DFT results

crystal & space group & case & expt. & method & result \\
\hline
alpha-CsPbBr₃ & - & -1.5% uniaxial deformation along [110] & unstrained CsPbBr3 (Pnma): hole mass = 0.26 m_e (angle-resolved photoelectron spectroscopy) & LAK & orientationally averaged effective hole mass (harmonic average) 0.212 m0; ΔE vs. the undeformed cell 0.432 meV/atom; uniaxial stress (tension positive) -0.204 GPa \\
orthorhombic GaAl₄P₅ & Imm2, no. 44 & +1% strain along [010], no Poisson relaxation & - & LAK & orientationally averaged effective hole mass (harmonic average) 0.361 m0 \\